Calculated properties

Calculations on CsAuCdTe2 (space group Cmme) with r2SCAN meta-GGA yield a computed Eg of 2.2 eV.
With r2SCAN+rVV10, we obtain for SnPb2Se3 (space group P-3m1) a computed direct gap Eg,dir of 0.240 eV. Experimentally, SnPb2Se3 (alloy, Fm-3m) has a band gap of 0.1 eV (film, doped, 2 K, infrared Landau-level magneto-spectroscopy).
With r2SCAN meta-GGA, we obtain for La2Ru2GeSi (space group P4mm) (2 GPa) a relative change in volume ΔV/V0 of -2.743 %.
With r2SCAN meta-GGA, we obtain for Zn2Cd2SSe2Te (space group Cm) a CBM effective mass of 0.12 m₀.
With HSE06 hybrid DFT, we obtain for BeZn4SeTe4 (space group Imm2) ((001) biaxial strain, ε = -1.5%) a computed direct gap Eg,dir of 2.344 eV.
With N12-SX, we obtain for MgZnS2 (space group I-42d) a computed Eg of 4.2 eV.
With r2SCAN meta-GGA, we obtain for CuInSn (space group P42/mmc) a phonon-induced electrical resistivity parallel to the basal plane at 300 K of 7.886 μΩ cm, a c-axis electron-phonon resistivity at 300 K of 8.841 μΩ cm, a dimensionless electron–phonon coupling λel-ph of 0.410 and an electron mean free path λ (300 K) of 13.38 nm.
With DFT (PBEsol), we obtain for Rb4H3Cl (space group Pm-3m) a static dielectric constant κ of 10.